Simulation summary

With vdW-DF-C09, we obtain for tetragonal Ba2ZrNbO6 (P4/mmm, No. 123) an average volume per atom of 14 Å³ per atom.

With LDA, we obtain for orthorhombic HfZr3O8 (C222, No. 21) (-1.5% biaxial strain parallel to (100)) (remark: without LO-TO splitting) a top zone-centre optical mode of 814 cm^-1.

With PBE, we obtain for tetragonal Zr4CoHg (I422, No. 97) a density of electronic states g(E) within roughly 0.2 eV on either side of the Fermi level of 1.296 states/eV per atom.

With HSE06@PBE, we obtain for LaLuAl2O6 (R32) (+2.4% biaxial strain in the (0001) plane, other dimensions held) (remark: doubtful: the result may have an error that comes from the set-up or the analysis) a calculated band gap E_g of 6.8 eV.

With MACE-MPA-0 (machine-learned potential), we obtain for ZrSnSe4 (Imma) (-1% biaxial strain in the (100) plane) an energy difference ΔE with respect to the unstrained lattice of 1.020 meV per atom and an average in-plane stress (tensile positive) of -0.593 GPa.

Calculations on a two-dimensional (2D) nanosheet of Bi2Te2Se (under an in-plane biaxial strain of +2%) with MS2 (remark: doubtful) yield an electron affinity (EA) of 5.2 eV.

With revTPSS, we obtain for D0a NbNi3 (under biaxial strain of +2.4% in the (010) plane, other dimensions fixed) a density of electronic states g(E) within roughly 0.2 eV on either side of the Fermi level of 0.674 states/eV per atom.

Calculations on rhombohedral Cd3ZnS2Se2 (R3m, No. 160) (+3% biaxial strain parallel to (11-20)) with PBEsol yield a calculated band gap E_g of 0.2 eV.

With PBE, we obtain for HfW3S4O4 (Cmmm) a ρ_calc of 8.379 g/cm3, a mean nearest-neighbour distance of 2.169 Å, a unit-cell parameter a of 6.986 Å, a unit-cell parameter b of 8.567 Å, a length of lattice vector c of 6.108 Å and an average distance from the W site to its first coordination shell of 2.059 Å.

With PBE, we obtain for rhombohedral Al5P2As3 (R3m, No. 160) (-0.5% biaxial strain parallel to (0001)) a lowest optical phonon frequency at Γ (imaginary shown as negative) of 54.49 cm^-1, an average ε_∞ of 8.908, a mean long-wavelength refractive index of 2.985 and a Δn (n_e − n_o) of 0.006.

With PBEsol, we obtain for tetragonal Cu2InAlSe4 (I-4, No. 82) (uniaxially strained by +1.5% along [100]) a length of lattice vector c of 11.25 Å, a ρ_calc of 5.332 g/cm3, a mean nearest-neighbour distance of 2.425 Å, a smallest first-neighbour distance of selenium of 2.393 Å, a longest center-to-vertex distance in the Se coordination polyhedron of 2.608 Å and a mean lateral strain ε_lat of -0.580 %.

Calculations on simple cubic Sn with PW91 yield an average volume per atom of 30 Å³ per atom. In the lab, Sn (I41/amd) shows a volume of 27.05 Å³/atom (diffraction).

With PBE+D4, we obtain for monoclinic InGa2AlO6 (Cm, No. 8) (-0.8% biaxial strain parallel to (001)) an effective mass of electrons of 0.23 m0.

With PBEsol, we obtain for cubic W3Al (Pm-3n, No. 223) (remark: without LO-TO splitting) a top zone-centre optical mode of 352 cm^-1.

Calculations on cubic KEuHfNbO6 (F-43m, No. 216) with PBE+U yield an effective mass of electrons of 0.45 m0.

With vdW-DF-cx, we obtain for monoclinic RuCo3NiSi10 (Cm, No. 8) (at a pressure of 12 GPa) a density of electronic states g(E) within roughly 0.4 eV on either side of the Fermi level of 0.320 states/eV per atom.

Calculations on stannite Cu2MnSnS4 (I-42m, No. 121) (uniaxially strained by +1.5% along [100]) with MACE-MPA-0 (machine-learned potential) yield an average volume per atom of 21 Å³ per atom.

With PBE, we obtain for tetragonal NiPd (P4/mmm, No. 123) (P4/mmm-ordered, unlike-pair fraction 22%) a total magnetic moment per atom of 0.5 Bohr magnetons per atom.

Calculations on tetragonal KLaTi2O6 (P4/mmm, No. 123) (+2.4% biaxial strain parallel to (001)) with HSE06 yield a calculated band gap E_g of 3.2 eV.

With GW (G₀W₀@PBE), we obtain for zincblende AlN a calculated band gap E_g of 4.7 eV. In experiments on AlN (F-43m), the band gap is 5.34 eV (zincblende).

With MACE-MPA-0+D3(BJ) (machine-learned potential), we obtain for Sn2GeSe6 (P-31m) (+1.2% biaxial strain in the (0001) plane) an average volume per atom of 25 Å³ per atom.

With PBE, we obtain for a two-dimensional (2D) nanosheet of TiSSe (in the unit cell of SnSSe) an electron affinity (EA) of 5.3 eV.

With PBE, we obtain for filled skutterudite SrFe4Sb12 a largest single-site spin moment (m_max) of 0.594 μB.

With HSE06@PBE, we obtain for trigonal HfSn3S7Se (P3m1, No. 156) (at a pressure of 4.5 GPa) a calculated band gap E_g of 1.3 eV.